At the r2SCAN+D3(BJ)-ATM level, Na2ThBrCl5 (Cm) shows a maximum phonon frequency at Γ (simulation cell) of 283.6 1/cm and an energy of mixing ΔE_mix (reference states: Na2ThBr6 and Na2ThCl6, both in space group P-31m) of 1.146 meV per atom.
According to PBEsol, BaLiBO3 (C2/m) has a Voigt–Reuss–Hill shear modulus of 19.32 GPa, a Young's modulus (Voigt–Reuss–Hill average) of 53.31 GPa, a VRH Poisson's ratio of 0.380, a longitudinal sound speed in the polycrystalline material of 4.634 km/s and a transverse acoustic velocity v_T in polycrystalline form of 2.040 km/s.
At the PBEsol level, ordered Sn0.25Si0.25Ge0.5 (P-4m2) (biaxially strained by -2.25% in the (001) plane) shows an energy relative to the unstrained structure of 9.386 meV per atom and a mean in-plane normal stress in the tension-positive convention of -2.744 GPa.
According to PBEsol, WPtAu (I4mm) has an elastic stiffness constant C13 of 192.6 GPa, an elastic stiffness constant C33 of 347.2 GPa, an elastic stiffness constant C44 of 87.94 GPa, a directionally averaged bare plasma frequency of 5.960 eV, an ab-plane unscreened plasma frequency of 6.323 eV and an orientationally averaged ρλ figure of merit of 9.475 10⁻¹⁶ Ω m².
According to GW (G0W0 from r2SCAN), B7N4As3 (I-4m2) has a calculated minimum direct energy gap of 0.972 eV.
According to rigid-ion Morse (force field), CaGeO3 perovskite (Pnma) (+1% uniaxial strain along [001]) has an energy relative to the unstrained structure of 1.010 meV per atom and an axial stress under uniaxial loading (tensile positive) of 3.085 GPa.
According to PBEsol+D3(BJ), HgLiBr3 (C2/m) (biaxially strained by +1% in the (001) plane) has an energy relative to the unstrained structure of 0.468 meV per atom and a mean in-plane normal stress in the tension-positive convention of 0.279 GPa.
At the HSE06 level, AlBN2 (Cm) (+1% biaxial strain in the (010) plane, other dimensions held) shows a calculated band gap of 3.52 eV.
At the PBEsol level, nickel carbide (R-3c) shows a resistivity ρ at 300 K of 26.1 uOhm cm.
At the r²SCAN level, PtRh2V (Ama2) shows a resistivity ρ at 300 K of 31.3 uOhm cm.
According to r²SCAN, Y4ZrCu (P4/mmm) (on the lattice of Sc4ZrCu) has an average nearest-neighbor distance of 2.989 Å and an average distance from the Y site to its first coordination shell of 3.155 Å.
According to PBEsol+D3(BJ), Ga2In3P3As2 (Imm2) has an atomic volume of 24.1 Å^3/atom.
According to PET-OMat-S (machine-learned potential), Ta5Ru (C2/m) (+3% uniaxial strain along [010]) (remark: without LO-TO splitting) has a highest Γ-point phonon frequency of 195 1/cm.
At the r2SCAN-L level, HfSnSe2Te2 (P-3m1) shows a DOS near E_F (about ±0.2 eV) of 0.142 states/eV per atom.
At the r²SCAN level, LaZnPO (P4/nmm) shows a directionally averaged lattice thermal conductivity κ_L at room temperature of 8.491 W/(m K), a basal-plane (⊥ c) lattice thermal conductivity at room temperature of 10.68 W/(m K), a lattice thermal conductivity parallel to c (300 K) of 4.106 W/(m K) and an average lattice thermal conductivity of the isotopically pure crystal at room temperature of 8.642 W/(m K).
At the HSE06 level, Bi2TeO6 (Ccce) (constrained to the Bi2SeO6 lattice) shows a calculated minimum direct energy gap of 2.513 eV.
At the r²SCAN level, GaVZr (P4/nmm) (constrained to the ZrVSi lattice) shows a DOS near E_F (about ±0.2 eV) of 0.814 states/eV per atom.
According to PBEsol, Mn2Ca2Ge2C (C2/m) has a longitudinal sound speed in the polycrystalline material of 5.543 km/s, a transverse acoustic velocity v_T in polycrystalline form of 3.286 km/s and a Debye temperature from elastic wave velocities of 425.2 K.
According to LDA, CdMgLi2N2 (R3m) has a ΔE_f of -0.67 eV per atom.
According to PET-OMat-S (machine-learned potential), K4SiCN4 (C2/m) (remark: doubtful: the cell and its end members may not have kept one structure) has an energy of mixing ΔE_mix (reference states: K2CN2 and K2SiN2, both in space group C2/m) of 22.97 meV per atom.
According to r2SCAN+D3(BJ), Al3InP3As (P3m1) (constrained to the GaAl3P3As lattice) has a frequency of the lowest Γ-point optical mode (negative values denote imaginary frequencies) of 51.89 1/cm, a ⟨ε_∞⟩ of 7.894, a directionally averaged long-wavelength refractive index of 2.810 and a linear birefringence (e-ray index minus o-ray index) of 0.084.
According to MACE-MPA-0 (machine-learned potential), SnTiAl4O10 (Amm2) has an atomic volume of 10.9 Å^3/atom.
According to PET-OMAD-S (machine-learned potential), Nb4N3 (Cmmm) has an atomic volume of 11.6 Å^3/atom.
At the r2SCAN+D3(BJ)-ATM+SOC level, KLuSe2 (P-3m1) (+2% biaxial strain in the (10-10) plane, other dimensions held) shows an energy relative to the unstrained structure of 6.865 meV per atom and a mean in-plane normal stress in the tension-positive convention of 1.890 GPa.
According to LDA, RbNaPtH2 (R3m) has a static dielectric constant of 7.8.
At the PBEsol level, Ni3PdC (Pm-3m) shows an atomic volume of 10.6 Å^3/atom.
At the r²SCAN level, HT-PtTiGe (Pnma) shows a DOS near E_F (about ±0.4 eV) of 0.400 states/eV per atom, a Voigt–Reuss–Hill shear modulus of 80.60 GPa, a Young's modulus (Voigt–Reuss–Hill average) of 211.5 GPa, a VRH Poisson's ratio of 0.312, a longitudinal sound speed in the polycrystalline material of 5.129 km/s and a transverse acoustic velocity v_T in polycrystalline form of 2.682 km/s.
At the HSE06 level, Ni4Cu3Ge2 (P-3m1) shows an atomic volume of 11.5 Å^3/atom.
In the lab, RhSb (Pnma) shows a volume of 18.26 Å³/atom (diffraction). At the PBEsol level, RhSb (P213) shows an atomic volume of 18.0 Å^3/atom.
According to r²SCAN, tetragonal perovskite SRO (I4/mcm) (biaxially strained by +1% in the (110) plane) (remark: without LO-TO splitting) has a highest Γ-point phonon frequency of 644 1/cm.
At the HSE06 level, Fe2SrBaC6 (Fm-3m) (remark: doubtful; without LO-TO splitting) shows a highest Γ-point phonon frequency of 498 1/cm.
According to vdW-DF, CoLu2MgO6 (R-3) has a ΔE_f of -2.82 eV per atom.